First-principles data

Bi$_2$SnTe$_6$ (space group P2/c), without spin polarization | r2SCAN+rVV10 | formation energy -0.16 eV per atom
Cu$_3$Zn$_2$O$_5$ (space group P-4m2) | r²SCAN | formation energy -1.08 eV per atom
TiAsO$_3$ (space group C2) | r2SCAN+U+rVV10 | formation energy -2.39 eV per atom
Zr3Ti3MnSb2 (space group P-62m), (11-21) surface | r²SCAN | surface energy 1.57 J/m²
Co$_2$SbO$_6$ (space group P-31m) | r²SCAN | density 6.59 g/cm³ | energy above competing phases 34 meV/atom | cohesive energy 4.52 eV/atom | states at Fermi level 0.57 per eV per atom
Ge$_3$MoO$_9$ (space group P1) | r²SCAN | volume 12.0 Å³ per atom
MgIrAs$_2$Se$_6$ (space group Pbca) | r2SCAN+rVV10 | density 6.53 g/cm³ | energy above competing phases 101 meV/atom | cohesive energy 3.60 eV/atom
CaCePaO$_5$F (space group Cm) | r²SCAN | net magnetic moment 0.00 μB per atom
LiFe$_2$Ge (space group Pmmn) | r²SCAN | density 6.36 g/cm³ | energy above competing phases 130 meV/atom | cohesive energy 3.75 eV/atom | states at Fermi level 0.40 per eV per atom
Fe7O8(OH)4 (space group Cm) | r2SCAN+U+rVV10 | net magnetic moment 0.17 μB per atom
CoScO$_3$ perovskite | the RPA on formation and cohesion (on r2SCAN's orbitals) | cohesive energy by the RPA 5.61 eV per atom
NbC6 (space group R-3m), u: 4.0, j: 0.0, double counting: fixed, bands: pbesol, kelvin: 600 | PBEsol+DMFT at 600 K with U = 4 eV, J = 0 eV and a fixed double counting | magnetic ions' share of the states at the poorer edge of the gap by DMFT, taken as 0 if there is no gap or a wide band sets it 0.00 %
Mn$_2$O(AsO$_4$) (space group C2/c) | r²SCAN | shear modulus 52 GPa | Young's modulus 134 GPa
TiIn (space group P4/mmm) | GGA-PBEsol | volume 18.4 Å³ per atom
ZrTi2O6 (space group Pnma) | r2SCAN+U | net magnetic moment 0.00 μB per atom
AlVO$_2$(BO$_3$) (space group P2$_1$/c) | r2SCAN+U | density 3.25 g/cm³ | energy above competing phases 50 meV/atom
Y3NiO6 (space group P21/c) | r2SCAN+U | largest atomic moment 1.00 μB | magnetisation 0.00 T | lead of parallel spins over the best other order -6 meV per magnetic atom
TiNbAs (space group Pnma) | r²SCAN | bulk modulus 167 GPa
melilite-type Y$_2$Be$_2$SiO$_7$ | HSE06 | calculated band gap 7.00 eV
CsHgF$_2$ (space group P4/mmm) | derived from DFT (r2SCAN) | band gap of the r2SCAN run from which G0W0 starts 2.23 eV
KAl23O34 (space group Amm2) | HSE06 | calculated least direct gap 4.08 eV | density 3.41 g/cm³ | energy above competing phases 63 meV/atom
Er$_2$Mn$_3$Co$_4$B$_6$ (space group R-3m) | r²SCAN | bulk modulus 155 GPa
Mn$_2$GaC (space group R-3m) | r²SCAN | largest atomic moment 2.36 μB | magnetisation 0.00 T | size of the spin polarisation at Fermi level 0.00 % | lead of parallel spins over the best other order -47 meV per magnetic atom [measured: Mn2GaC (P63/mmc): ordered moment 1.51 μB (film, 150 nm, for Mn, 300 K, neutron diffraction)]
B$_2$O$_3$-II | r²SCAN | calculated least direct gap 9.66 eV